Computed values

compound & symmetry & system & theory & remark & result & measured \\
\hline
In4NSb3 & P3m1, #156 & - & WC & - & density of states N(E) averaged over approximately E_F ± 0.2 eV 0.219 states/eV per atom & - \\
Y3NiCd2 & P-3m1, #164 & - & MACE-MPA-0 (machine-learned potential) & - & isotropic shear modulus μ (Hill approximation) 27.36 GPa; VRH Young's modulus 71.56 GPa; elastic stiffness constant C11 99.68 GPa; elastic stiffness constant C12 53.10 GPa; elastic stiffness constant C13 35.09 GPa; elastic stiffness constant C33 113.3 GPa & - \\
ZnWN2 & P6_3mc, #186 & under an applied pressure of 20 GPa & LDA & - & density of states N(E) averaged over approximately E_F ± 0.2 eV 0.017 states/eV per atom & - \\
BaAg2SiO3Se & Cmm2, #35 & ε_biax = -1% in the (100) plane & HSE06 & - & electron effective mass m* 0.34 m_0 & - \\
magnesium germanium arsenide & I-42d, #122 & under an applied pressure of 0.5 GPa & LDA & - & elastic stiffness constant C33 72.69 GPa; elastic stiffness constant C44 36.85 GPa; polycrystalline Poisson's ratio ν (Hill average) 0.320; v_L (polycrystal) 4.746 km s⁻¹; polycrystalline shear wave velocity 2.444 km s⁻¹; θ_D from the mean sound velocity 281.7 K & - \\
CH6N4O4 & P2_1/c, #14 & under an applied pressure of 8 GPa & PBEsol+D3 & - & mean atomic volume 7 Å3/atom & CH6N4O4 (P21/c) at ambient pressure: volume = 9.09 Å³/atom (296 K, diffraction) \\
Zr3Nb3Ir2 & Pmm2 & +1.12% shear strain between [100] and [001] & HSE06 & - & density of states N(E) averaged over approximately E_F ± 0.2 eV 0.615 states/eV per atom; strain energy per atom 0.258 meV/atom; stress in shear 0.405 GPa & - \\
LiZnCdGaSe4 & I-4, #82 & ε_biax = +1.5% in the (110) plane & r2SCAN & - & mean atomic volume 25 Å3/atom & - \\
CS2 & Pbcn & at 1.5 GPa & r2SCAN+D3(BJ) & - & directionally averaged hole effective mass (harmonic mean) 0.942 m_0 & - \\
lead carbonate & Pmmn, #59 & constrained to the BaCO3 lattice & TASK & doubtful & directionally averaged hole effective mass (harmonic mean) 2.916 m_0 & - \\
Mg2Cu4SiGeS6Se2 & Cm & at 5 GPa & DSH & - & calculated minimum direct band gap 2.801 eV & - \\
ScSeCl & Pmmn, #59 & - & r2SCAN50 & - & calculated minimum direct band gap 5.095 eV; median of the optical transition energies 9.165 eV & - \\
ordered TiCoPdGa0.5Al0.5 & P-4m2, #115 & - & r2SCAN & - & heat of formation -0.6 eV/atom & - \\
BeZn3Se4 & P-43m & +1.5% uniaxial strain along [001] & r2SCAN & - & directionally averaged hole effective mass (harmonic mean) 0.372 m_0; strain energy per atom 0.930 meV/atom; uniaxial stress (+ tensile, − compressive) 0.950 GPa & - \\
URhGa5 & P4/mmm, #123 & +2.4% [100] uniaxial strain & MACE-MPA-0 (machine-learned potential) & without LO-TO splitting & highest phonon wavenumber at q = 0 (without LO–TO splitting) 245 cm⁻¹ & - \\
HfWSi2C4 & P3m1 & P3m1 order with 30% unlike pairs & MS-PBEl & - & mean atomic volume 12 Å3/atom & - \\